Simulation summary

1. Ta2TiSi3C6 (space group P3m1): DFT (PBEsol) volume 11.9 Å³/atom
2. SnCd$_5$S$_2$Se$_4$ (space group C2/m, no. 12): DFT (PBEsol) volume 22.1 Å³/atom
3. ε-Au$_3$In, +0.75% equibiaxial strain in (001): MACE-MPA-0 (machine-learned potential) volume 19.1 Å³/atom; vs lab value: unstrained Au3In (Pmmn): volume 17.98 Å³/atom (diffraction)
4. CrFCl2 (space group Immm), +2% biaxial strain in the (001) plane: rev-vdW-DF2 volume 19.1 Å³/atom
5. AgCu (space group P4/mmm, no. 123): DFT (PBEsol) volume 14.1 Å³/atom
6. carbon (space group C2/m, no. 12): SCC-DFTB (tight binding) volume 6.1 Å³/atom; vs lab value: C (Fd-3m): volume 5.67 Å³/atom (303 K, diffraction)
7. MnGa$_2$Al$_6$ (space group P-62m, no. 189), -2% [0001] uniaxial strain: r2SCAN+rVV10 volume 15.1 Å³/atom
8. C$_8$H$_6$Se$_2$ (space group P2$_1$/c, no. 14), at 6 gigapascals: rVV10 volume 9.7 Å³/atom